First-principles data

| Compound | Space group | Case | Theory | Remark | Result | measured |
|---|---|---|---|---|---|---|
| Cu2CdSiS2Se2 | C2 | Ga substituting for Cd, 1 in 4 | DD-r²SCANH | - | theoretical width of the largest electronic gap close to E_F 0.281 eV; theoretical energy gap between occupied and unoccupied states 0.000 eV | - |
| trigonal Zr2TiS2Se4 | P3m1 | neutral fluorine at an interstitial site, 36 atoms per supercell, pure elements as reference | SOGGA | doubtful: it includes the strain energy of another functional's geometry | formation energy -2.11 eV | - |
| hexagonal GaAl2As3 | P6_3mc | (10-10) surface plane, slab thickness = 10.4 Å | PBEsol+D3(BJ) | - | conduction band minimum below the vacuum level 3.88 eV | - |
| scheelite-type CaMoO4 | I41/a | - | HSE | - | cell volume per atom 13.2 Å³/atom | volume 12.99 Å³/atom (298 K, diffraction) |
| monoclinic Nb9Pd25Au2 | C2 | two widely spaced dopants | r²SCAN | doubtful: the reference from which the result counts may be unsound | pairwise interaction energy ΔE_int (positive = repulsive) 0.078 eV | - |
| tetragonal V5Al4 | I4/mmm | (110) surface plane, slab thickness = 12.2 Å | r²SCAN+D3(BJ) | - | average DOS within approximately ±0.2 eV of the Fermi level 0.652 states/eV per atom | - |
| orthorhombic Ag6InSb | Pmm2 | neutral silver monovacancy (site 2 of 4), 32 atoms per supercell | OFR2 | - | average DOS within approximately ±0.4 eV of the Fermi level 0.297 states/eV per atom | - |
| tetragonal Sc4Zr2Al2SiC | I4/mmm | - | PET-OMAD-S (machine-learned potential) | - | bulk modulus 87 GPa | - |